DFT results

| Compound | Space group | Case | lab value | Method | Cell volume per atom [Å3/atom] |
|---|---|---|---|---|---|
| RbTe2Se6 | R-3m | at 1 GPa | - | rev-vdW-DF2 | 34.1 |
| zinc blende SiC | - | - | volume 10.35 Å³/atom (diffraction) | MEAM (force field) | 10.4 |
| NiFe | P-6m2, hexagonal | - | NiFe (P4/mmm): volume 11.49 Å³/atom (diffraction) | rVV10 | 11.4 |
| L12 Ni3Pt | - | at 6 GPa | - | TPSS | 11.6 |
| Ru4Nb3Ti | Cmmm, orthorhombic | +1% uniaxial strain along [100] | - | GGA-PBE | 15.6 |
| AlCuRu | F-43m, cubic | +3% biaxial strain in the (111) plane | - | RPBE | 15.7 |
| C | R-3m, rhombohedral | +1.6% biaxial strain in the (0001) plane | unstrained C (Fd-3m): volume 5.67 Å³/atom (diffraction) | GFN1-xTB (tight binding) | 9.0 |
| Ge3Si3N8 | Pm | - | - | GGA-PBE | 11.8 |